Simulation summary

DFT (r2SCAN) gives WMoS₃O (Amm2, orthorhombic) a lattice parameter a of 3.140 angstrom, a length of lattice vector b of 8.315 angstrom, a c of 7.501 angstrom, a density ρ of 6.648 g/cm^3 and an average nearest-neighbour interatomic distance of 2.204 angstrom. PET-OMat-S (machine-learned potential) predicts that InBSb2 (P-4m2) (-1.5% uniaxial strain along [001]) has a ΔE vs. the undeformed cell of 1.590 meV per atom and a uniaxial stress (+ tensile, − compressive) of -1.133 GPa. GW (G0W0 from PBE) gives ordered Sc₀.₅In₀.₅N (P4/mmm, tetragonal) a calculated direct band gap of 1.490 eV. DFT-PBEsol predicts that Mn₂ZrTiO₆ (R3, rhombohedral) (+1.5% uniaxial strain along [1-100]) (remark: doubtful) has a directionally averaged hole effective mass (harmonic mean) of 4.269 m_e. DFT-PBEsol predicts that TiWCr₂C₂ (P4mm, tetragonal) (-0.75% uniaxial strain along [110]) has a volume of 10.6 Å³/atom. DFT-PBEsol gives hcp osmium (+0.75% biaxial strain in the (0001) plane) a N(E) within ~0.2 eV of E_F of 0.579 states/eV per atom, a Fermi velocity averaged over the Fermi surface of 7.877 10⁵ m/s, a ΔE vs. the undeformed cell of 4.291 meV per atom and an avg. in-plane stress (+ = tension) of 6.548 GPa. DFT-PBE gives Cu₂Mn₂AsSb (P4mm, tetragonal) (remark: not the ground state) a N(E) within ~0.2 eV of E_F of 0.632 states/eV per atom, a spin polarization around the Fermi energy of -26.24 % and a maximum atom-resolved spin moment of 2.209 Bohr magnetons. DFT-PBEsol gives Mg4GeSiO8 (P3m1) a volume of 10.7 Å³/atom. DFT-PBE predicts that BaSrCaMgSi₂O₈ (P3m1, trigonal) (+3% uniaxial strain along [0001]) has an electron effective mass of 0.41 m_e. EAM (force field) gives tetrataenite (NiFe) (+1.5% biaxial strain in the (100) plane) a frequency of the lowest Γ-point optical mode (negative values denote imaginary frequencies) of 185.2 cm^-1. DFT-PBEsol predicts that HgZn₃S₃Se (P3m1, trigonal) (+2% uniaxial strain along [1-100]) has a volume of 21.6 Å³/atom. DFT (r2SCAN) gives cubic Rb₂AgSbCl₆ (+1.2% biaxial strain in the (111) plane) a directionally averaged hole effective mass (harmonic mean) of 0.394 m_e, a ΔE vs. the undeformed cell of 0.755 meV per atom and an avg. in-plane stress (+ = tension) of 0.404 GPa. DFT-PBEsol predicts that ordered Sn₀.₀₆₂₅Ge₀.₃₁₂₅Si₀.₆₂₅ (P1, triclinic) (-2.4% uniaxial strain along [010]) (remark: doubtful: the k-points may have missed a band edge, or a crossing of bands) has a calculated electronic band gap of 0.16 eV. DFT-PBEsol gives germanium (Ia3̄, cubic) a volume of 21.5 Å³/atom. Measurements on Ge (Fd-3m) find a volume of 22.63 Å³/atom (diffraction). PET-OMat-S (machine-learned potential) predicts that Li₂CoRhO₄ (C2/m, monoclinic) has a frequency of the lowest Γ-point optical mode (negative values denote imaginary frequencies) of 173.6 cm^-1. RPBE+SOC gives WMoAl10 (P312) (at 16 GPa) a volume of 14.1 Å³/atom.